DFT results

With DFT (PBEsol), we obtain for Mg3ZnO4 [Pmmm] (-2% uniaxial strain along [010]) a calculated electronic band gap of 2.9 eV.
Calculations on Lu2PdAg [P4/mmm] with LDA (VWN) (remark: doubtful) yield a D(E) averaged from about 0.2 eV below to about 0.2 eV above E_F of 0.566 states/eV per atom and a mean carrier speed at the Fermi energy of 6.580 10⁵ m/s.
With DFT (PBEsol), we obtain for Rh2Cu3 [I4/mmm] (at 16 GPa) a lowest zone-centre optic mode frequency (negative when imaginary) of 113.3 cm^-1.
With HSE06 hybrid DFT, we obtain for NiZnTe [F-43m] a mean atomic volume of 18 Å3/atom.
Calculations on CdHgMg5S7 [R3m] with r2SCAN+D3(BJ)+SOC (remark: doubtful: it includes the strain energy of another functional's geometry) yield an E_form of -1.4 eV per atom.
With DFT (PBEsol), we obtain for In6NP2As3 [P3m1] (+2% biaxial strain in the (0001) plane, other dimensions held) a lowest zone-centre optic mode frequency (negative when imaginary) of 28.54 cm^-1.
With HSE06 hybrid DFT, we obtain for LiScC [F-43m] (+1% uniaxial strain along [111]) a calculated electronic band gap of 1.7 eV.
With HSE06+BSE, we obtain for La2YLuO6 [P2_1/c] (remark: doubtful) a binding energy of the lowest zero-momentum exciton of 0.543 eV, a lowest dipole-allowed exciton energy of 5.851 eV and a RI at 589 nm (incl. excitons) of 2.073.
Calculations on CdZnO2 [I4_1/amd] with DFT-LDA (remark: doubtful: it includes the strain energy of another functional's geometry) yield an E_form of -1.3 eV per atom.
With HSE06 hybrid DFT, we obtain for Cd5S4Se [Cm] a d_min(S–first shell) of 2.546 Å and a longest S bond length in the first coordination shell of 2.556 Å.
With r2SCAN meta-GGA, we obtain for Cd4BeTe5 [R3m] (+1% uniaxial strain along [0001]) a mean atomic volume of 33 Å3/atom.
With HSE06 hybrid DFT, we obtain for Te2O2I7Br [P1] a calculated direct band gap of 2.146 eV.
With DFT (PBEsol), we obtain for SrAu2Si2 [I4/mmm] a D(E) averaged from about 0.2 eV below to about 0.2 eV above E_F of 0.307 states/eV per atom, a direction-averaged Drude plasma frequency of 5.595 eV, an ω_p (basal plane) of 5.342 eV, a c-axis unscreened plasma energy of 6.069 eV, a ⟨ρλ⟩ (orientational average) of 13.99 10⁻¹⁶ Ω m² and a basal-plane resistivity scaling figure of merit (ρ_0λ) of 15.30 10⁻¹⁶ Ω m².
With HSE06 hybrid DFT, we obtain for CaIrAg [Imma] (remark: doubtful: it includes the strain energy of another functional's geometry) an E_form of -0.2 eV per atom.
Calculations on NiAs-type ScTe [P6_3/mmc] with HISS (remark: doubtful) yield a mean carrier speed at the Fermi energy of 5.081 10⁵ m/s.
Calculations on Cu5Mg [R32] with SOGGA yield a mean atomic volume of 12 Å3/atom.
With DFT (PBEsol), we obtain for MoW5 [C2/m] a D(E) averaged from about 0.2 eV below to about 0.2 eV above E_F of 0.493 states/eV per atom.
Calculations on Rb2PbZnF6 [Fm-3m] (at 5 GPa) with BLYP yield a calculated electronic band gap of 4.0 eV.
With BEEF-vdW, we obtain for YAgAu2 [I4/mmm] an E_form of -0.6 eV per atom.
With DFT-LDA, we obtain for Zr3Zn2In [P4/mmm] a calculated electronic band gap of 0.0 eV.
With HSE06 hybrid DFT, we obtain for Ga4NAs2P [R3m] an E_form of -0.2 eV per atom.
With DFT (PBEsol), we obtain for InSeS [P2_1/c] a lowest zone-centre optic mode frequency (negative when imaginary) of 34.11 cm^-1, a mean high-frequency relative permittivity of 8.665, an average κ_L at 300 K of 1.521 W m⁻¹ K⁻¹, a Tr(κ_L)/3 at 300 K with zero isotopic mass variance of 1.526 W m⁻¹ K⁻¹ and a directionally averaged long-wavelength refractive index of 2.944.
Calculations on Ga2S3 [Imm2] (+1% biaxial strain in the (001) plane) with SCAN+rVV10 yield a mean atomic volume of 21 Å3/atom. In experiments on unstrained Ga2S3 (Cc), the volume is 21.34 Å³/atom (294 K, diffraction).
Calculations on Mg2Si2PSb3 [C2] with DFT (PBEsol) yield an isotropic aggregate V_S of 2.361 km/s and a Θ_D (elastic) of 261.7 K.
Calculations on NaAgAl2S4 [I-4] (+2% biaxial strain in the (001) plane, other dimensions held) with DFT (PBEsol) yield a lowest zone-centre optic mode frequency (negative when imaginary) of 59.07 cm^-1.
With r2SCAN meta-GGA, we obtain for AgZn2InSe4 [I-42m] a mean atomic volume of 25 Å3/atom.
Calculations on Mg4PdAg [P4/mmm] with MACE-MPA-0 (machine-learned potential) (remark: doubtful: it relaxed to a cell whose proportions differ from the given one's by over 8%) yield a mean atomic volume of 19 Å3/atom.
With DFT (PBEsol), we obtain for WAs2 [C2/m] (-0.5% biaxial strain in the (001) plane) a lowest zone-centre optic mode frequency (negative when imaginary) of 119.8 cm^-1.
Calculations on RbMoTeO6 [P312] with r2SCAN meta-GGA yield an a-axis lattice constant of 5.330 Å, a cell length c of 6.180 Å, a crystal density of 4.423 g/cc and an average distance from each atom to its closest neighbor of 2.062 Å.
With DFT (PBEsol), we obtain for rhombohedral perovskite LaCuO3 (-1.5% biaxial strain in the (10-10) plane, other dimensions held) (remark: without LO-TO splitting) a highest-frequency Γ mode without LO–TO splitting of 633 cm^-1.
With PBEsol+D3(BJ)+U, we obtain for Mg3ZnS2Te2 [C2] an electron effective mass of 0.18 m₀.
With DFT (PBEsol), we obtain for HfPdCu4 [F-43m] an incompressibility of 180 GPa.